Computed values

- orthorhombic GaAl2P2Sb [Imm2]: WC average electron effective mass 0.15 m0
- hexagonal Zr3Ti3Sn2P [P-62m]: DFT (r2SCAN) computed energy band gap 0.00 eV
- rhombohedral In6GaAs7 [R3m]: DFT (r2SCAN) cell volume per atom 27.7 Å^3/atom
- hexagonal TaNi6Cu [P-6m2]: PET-OMat-S (machine-learned potential) (remark: without LO-TO splitting) maximum zone-center phonon frequency (no LO-TO splitting) 278 cm^-1
- orthorhombic HfWO4 [Cmmm]: DFT-PBEsol Debye temperature ΘD from the average sound velocity 402.3 K
- monoclinic K2NaN9 [C2/m]: rev-vdW-DF2 average electron effective mass 1.03 m0
- CaLaPdZn2 [Imm2], +1.2% biaxial strain in the (100) plane: DFT (r2SCAN) lattice parameter a 4.707 Å, b 5.072 Å, lattice constant c 9.556 Å, mass density 6.058 g cm⁻³, mean nearest-neighbour distance 2.775 Å, minimum first-shell coordination distance d_min of La 3.063 Å
- orthorhombic CoNiGaHg [Pmmm]: optB88-vdW (remark: doubtful: it includes the strain energy of another functional's geometry) energy relative to the composition-weighted average of CoNiGa2 and CoNiHg2 in their P4/mmm forms -3.824 meV/atom
- trigonal Ga4TeS3 [P3m1]: PBEsol+D3(BJ) cell volume per atom 22.4 Å^3/atom
- hexagonal TlAlO2 [P63/mmc]: PET-OMAD-S (machine-learned potential) cell volume per atom 12.6 Å^3/atom [expt.: TlAlO2 (R-3m): volume 14.90 Å³/atom (diffraction)]
- trigonal Zn4SSeTe2 [P3m1]: DFT (r2SCAN) orientationally averaged effective hole mass (harmonic average) 0.296 m0
- tetragonal Ta2MoLi [P4/mmm], on the lattice of Ta2MoZn: DFT (LDA) DOS within ~0.2 eV of EF 0.793 states/eV per atom, average Fermi velocity 3.816 10⁵ m/s
- Cu3As2O8 [P-1]: DFT (r2SCAN) (remark: not the ground state) lowest optical-branch frequency at the BZ center (negative for an imaginary mode) 90.96 cm^-1
- HgGeSb2 [R-3m]: DFT-PBEsol lowest optical-branch frequency at the BZ center (negative for an imaginary mode) 81.77 cm^-1
- orthorhombic RbO2Cl [Cmcm], -1% biaxial strain in the (001) plane: r2SCAN+D4 lowest optical-branch frequency at the BZ center (negative for an imaginary mode) 28.37 cm^-1, relative permittivity εr (electronic contribution, averaged over directions) 2.508, long-wavelength index of refraction (isotropic average) 1.584
- hexagonal BaCd5 [P6/mmm]: PET-OMat-S (machine-learned potential) c44 15.73 GPa, Poisson's ratio νH in the Hill approximation 0.357, speed of sound (longitudinal, polycrystalline) 2.596 km/s, polycrystalline shear wave velocity 1.224 km/s, Debye temperature ΘD from the average sound velocity 136.2 K
- ferroelectric LiNbO3 [R3c], +0.5% biaxial strain in the (11-20) plane: DFT-PBEsol elastic strain energy 0.394 meV/atom, mean in-plane normal stress in the tension-positive convention 1.192 GPa
- cubic Sr6SnPbNF [F-43m], on the lattice of Ca6SnPbNF: SevenNet-0 (machine-learned potential) lowest optical-branch frequency at the BZ center (negative for an imaginary mode) 50.67 cm^-1
- monoclinic BeZn2SeTeS [Cm]: hybrid DFT (HSE06) cell volume per atom 21.8 Å^3/atom
- rhombohedral K2LiP [R3m]: DFT-PBEsol (remark: without LO-TO splitting) maximum zone-center phonon frequency (no LO-TO splitting) 296 cm^-1
- trigonal CdZnSSe [P3m1], -0.8% biaxial strain in the (0001) plane: hybrid DFT (HSE06) εzz (z normal to the (0001) plane) 0.571 %
- orthorhombic Sc2HfN [Immm]: PET-OMAD-S (machine-learned potential) (remark: without LO-TO splitting) maximum zone-center phonon frequency (no LO-TO splitting) 532 cm^-1
- rhombohedral FrRuF6 [R-3m]: MS0 cell volume per atom 19.3 Å^3/atom
- trigonal MgCdZn4Te6 [P3m1]: SevenNet-0 (machine-learned potential) compression modulus 40 GPa